Computed values

Calculations on TaMoCo$_{4}$ (P$\bar{6}$m2) with r²SCAN yield a density of states N(E) averaged over approximately E$_{F}$ ± 0.4 eV of 1.410 states/eV per atom. With LAK, we obtain for orthorhombic W$_{2}$C (remark: doubtful: it includes the strain energy of another functional's geometry) a formation energy per atom of 0.07 eV atom⁻¹. When W2C (phase not stated) is measured, the formation enthalpy is -6.3 kcal/mol, or -0.0911 eV/atom (298 K, combustion calorimetry). Calculations on K4Cl3Br (Pmmm) (+1.2% biaxial strain in the (010) plane) with LDA yield an atomic volume of 25.6 Å^3/atom. Calculations on Mg$_{2}$HfGeO$_{6}$ (R3) with SevenNet-0 (machine-learned potential) (remark: without LO-TO splitting) yield a maximum zone-center phonon frequency (no LO-TO splitting) of 668 cm-1. Calculations on ilmenite CdSnO3 (R-3) with GGA-PBEsol yield a calculated direct gap E$_{g}$,dir of 1.154 eV. In experiments on it, the band gap is 3.07 eV (ilmenite). Calculations on MnI2 (P-3m1) (at 2 GPa) with LDA (remark: not the ground state) yield a calculated bandgap energy of 0.41 eV. Measurements on MnI2 (P-3m1) find a band gap of 4.4 eV (film, 1 layer, scanning tunnelling microscopy and spectroscopy). Calculations on Cu$_{3}$Sc$_{2}$AlO$_{6}$ (C2/m) with LDA (remark: doubtful) yield an electron band mass of 1.02 m_e. Calculations on SnSi3O8 (Cmmm) (-2.4% uniaxial strain along [001]) with LDA yield a calculated direct gap E$_{g}$,dir of 3.931 eV. Calculations on RuLaBa2O6 (C2/m, No. 12) with LDA (remark: doubtful: it includes the strain energy of another functional's geometry) yield a ΔE relative to P$\bar{1}$ of 0.04 meV/atom. Calculations on Si$_{2}$CGe (P3m1) (ε_[0001] = -1.2%, uniaxial) with LDA (VWN) yield a density of states N(E) averaged over approximately E$_{F}$ ± 0.2 eV of 0.212 states/eV per atom and a ⟨v$_{F}$⟩ of 4.704 10⁵ m/s. With PBE+D3, we obtain for defect chalcopyrite ZnIn$_{2}$Te$_{4}$ ((001)-plane biaxial strain: +1.6%) a calculated bandgap energy of 0.83 eV. Experimentally, unstrained ZnIn2Te4 (I-4) has a band gap of 1.4 eV (indirect, photoconductivity). With non-SCC DFTB (tight binding), we obtain for hexagonal diamond (C) ((0001)-plane biaxial strain: +0.8%) an atomic volume of 5.8 Å^3/atom. In the lab, unstrained C (P63/mmc) shows a volume of 5.66 Å³/atom (diffraction). With GGA-PBEsol, we obtain for VC (P-6m2) a magnetization M of 0.29 μ_B/atom. With GGA-PBEsol, we obtain for BiSbSeTe2 (Cm) a formation energy per atom of -0.21 eV atom⁻¹. Calculations on Ta$_{3}$V$_{3}$N$_{4}$ (P4mm) with PET-OMat-S (machine-learned potential) (remark: without LO-TO splitting) yield a maximum zone-center phonon frequency (no LO-TO splitting) of 661 cm-1. Calculations on Ni$_{5}$Al$_{3}$ (Cmmm) ((001)-plane biaxial strain: -2%) with EAM (force field) yield an atomic volume of 10.9 Å^3/atom. With PET-OMat-S (machine-learned potential), we obtain for Gd2Au2GaBi (P-6m2) a formation energy per atom of -0.67 eV atom⁻¹. With GGA-PBEsol, we obtain for Sc4O3Se3 (P2/m) (remark: doubtful: the gap is so narrow that the bands may be inverted) an electron band mass of 0.48 m_e. With PBE+D3(BJ), we obtain for Al2B4N3P3 (Cm) (-2% biaxial strain in the (001) plane) a unit-cell edge length a of 13.74 Å, a b of 2.815 Å, a cell parameter along the c axis of 8.720 Å, a D$_{calc}$ of 2.615 g/cm^3, a mean NN distance of 1.633 Å and a shortest center-to-vertex distance in the P coordination polyhedron of 1.756 Å. Calculations on In$_{3}$GaS$_{6}$ (R3) ((0001)-plane biaxial strain: -1.5%) with revTPSS yield a hole eff. mass (directional harmonic avg.) of 0.628 m_e, a strain energy of 4.985 meV/atom and an average in-plane stress (tensile positive) of -2.374 GPa. Calculations on SnSi$_{3}$Ge$_{4}$ (P$\bar{4}$m2) (ε_[001] = -1.6%, uniaxial) with GFN1-xTB (tight binding) (remark: without LO-TO splitting) yield a maximum zone-center phonon frequency (no LO-TO splitting) of 347 cm-1. With PET-OMat-S (machine-learned potential), we obtain for BaMnSn$_{2}$ (I4/mmm) a bulk modulus of 31 GPa. With GGA-PBEsol, we obtain for MgAl2O4 (Imma) an atomic volume of 9.3 Å^3/atom. Experiment gives MgAl2O4 (Fd-3m) a volume of 9.87 Å³/atom (diffraction). With r²SCAN, we obtain for Ga$_{2}$PAs (P3m1) (+4.5% equibiaxial strain in (0001), other strain components zero) a mean NN distance of 2.434 Å, a shortest center-to-vertex distance in the Ga coordination polyhedron of 2.386 Å and a longest Ga–X distance (X = first-shell neighbor) of 2.507 Å.